compound & space group & system & method & remark & top zone-centre optical mode [cm⁻¹] & lab value \\
\hline
rock-salt silver chloride & - & 2 GPa & PET-OMAD-S (machine-learned potential) & without LO-TO splitting & 133 & AgCl (Fm-3m) at ambient pressure: highest zone-centre phonon 119 cm⁻¹ (25 K, far-infrared reflection) \\
RhPtTi$_2$ & No. 123 & - & PET-OMat-S (machine-learned potential) & without LO-TO splitting & 287 & - \\